Task: estimate the HSE06+D3(BJ) result for Mo1 O10 V2 W1 (space group #81) (remark: not the ground state).
Answer: average volume per atom 13.1 Å3/atom

Task: estimate the r²SCAN+SOC result for Ba2SrLa3Ca6 (space group I4mm) (+3% biaxial strain in the (110) plane).
Answer: average volume per atom 47.5 Å3/atom

Task: estimate the PET-OMat-S (machine-learned potential) result for ScGaAl2N4 (space group Cmmm) (-1.2% uniaxial strain along [100]).
Answer: average volume per atom 9.6 Å3/atom

Q: What does MS-PBEl give for YCsO2 (space group P63/mmc)?
A: The average volume per atom is 21.2 Å3/atom.

Q: What does r²SCAN+rVV10 give for NiAu4Li (space group P4/mmm)?
A: The average volume per atom is 15.3 Å3/atom.

Q: What does PET-OMat-S (machine-learned potential) give for Nb1 Si4 Ti1 (space group #22)?
A: The average volume per atom is 14.5 Å3/atom.

Q: What does PET-OMat-S (machine-learned potential) give for N1 P1 S2 Y4 (space group #10)?
A: The average volume per atom is 20.0 Å3/atom.

Q: What does PET-OMat-S (machine-learned potential) give for Ga1 In2 P2 Sb1 (space group #119) (pressurized to 0.5 GPa)?
A: The average volume per atom is 27.2 Å3/atom.

Q: What does DFT-PBEsol give for Al1 Au1 Se2 (space group #84)?
A: The average volume per atom is 27.2 Å3/atom.

Task: estimate the DFT-PBEsol result for B3 K1 S5 (space group #1) (-1.2% uniaxial strain parallel to [010]).
Answer: average volume per atom 20.3 Å3/atom

Q: What does rev-vdW-DF2 give for Al1 B1 N2 (space group #8) ((010) biaxial strain, ε = -0.5%)?
A: The average volume per atom is 8.7 Å3/atom.

Task: estimate the PET-MAD-S 1.6 (machine-learned potential) result for Al3 Au4 Ca1 (space group #123).
Answer: average volume per atom 17.8 Å3/atom

Task: estimate the DFT-HSE06 result for Zr4Cu (space group I4/mmm).
Answer: average volume per atom 20.9 Å3/atom

Task: estimate the r²SCAN+SOC result for TiNb2Si2C5 (space group R3m).
Answer: average volume per atom 12.5 Å3/atom

Task: estimate the DFT-PBEsol result for RbKCl2F2 (space group Cmcm).
Answer: average volume per atom 23.1 Å3/atom

Q: What does DFT-r2SCAN give for Sn2GeSi5 (space group R3m)?
A: The average volume per atom is 23.8 Å3/atom.

Task: estimate the DFT-HSE06 result for Mg3 S4 Zn1 (space group #166).
Answer: average volume per atom 17.2 Å3/atom

Q: What does DFT (LDA) give for In1 O6 Sc1 Zn3 (space group #160)?
A: The average volume per atom is 12.1 Å3/atom.

Q: What does vdW-DF2 give for Hf2 S1 Se7 Ti2 (space group #156) ((0001) biaxial strain, ε = +2%)?
A: The average volume per atom is 26.7 Å3/atom.

Experimentally, unstrained CdO (Fm-3m) has a volume of 12.95 Å³/atom (diffraction).
Task: estimate the DFT-r2SCAN result for CdO (space group R3m) (-2% uniaxial strain along [0001]).
Answer: average volume per atom 16.2 Å3/atom

Q: What does SOGGA give for As2 S5 Se1 Sn3 (space group #1)?
A: The average volume per atom is 24.4 Å3/atom.

Task: estimate the r²SCAN+rVV10 result for BaFe2PAs (space group I4mm) (+1.5% uniaxial strain along [100]).
Answer: average volume per atom 18.4 Å3/atom

Q: What does mBEEF give for Al4 As1 Ga2 Sb5 (space group #156)?
A: The average volume per atom is 28.1 Å3/atom.

Q: What does DFT (LDA) give for KMg4PAs2 (space group P4/mmm)?
A: The average volume per atom is 23.2 Å3/atom.

In the lab, AgInSe2 (I-42d) shows a volume of 27.00 Å³/atom (diffraction).
Task: estimate the r²SCAN+D3(BJ)-ATM result for CuAu-ordered silver indium diselenide (space group #115).
Answer: average volume per atom 27.7 Å3/atom

Q: What does PET-OMat-S (machine-learned potential) give for C1 Si3 (space group #12) ((001) biaxial strain, ε = -0.75%)?
A: The average volume per atom is 14.9 Å3/atom.

Experiment gives LaGe (Cmcm) a volume of 26.46 Å³/atom (diffraction).
Task: estimate the DFT-PBEsol result for LaGe (lanthanum monogermanide) (space group #62).
Answer: average volume per atom 25.9 Å3/atom

Q: What does DFT-HSE06 give for Li2 Se4 Si1 Zn1 (space group #82)?
A: The average volume per atom is 22.8 Å3/atom.

Task: estimate the DFT-PBEsol result for MgCd3SeTe3 (space group P3m1).
Answer: average volume per atom 32.4 Å3/atom

Q: What does DFT-PBEsol give for S1 Sn4 Te3 (space group #166) (+2% uniaxial strain parallel to [11-20])?
A: The average volume per atom is 29.2 Å3/atom.

Q: What does TPSS give for Ni1 Ru1 Sc2 (space group #225)?
A: The average volume per atom is 15.9 Å3/atom.

Q: What does DFT-PBEsol give for C1 Ge2 Si2 (space group #160) ((0001) biaxial strain, ε = -1.2%)?
A: The average volume per atom is 16.5 Å3/atom.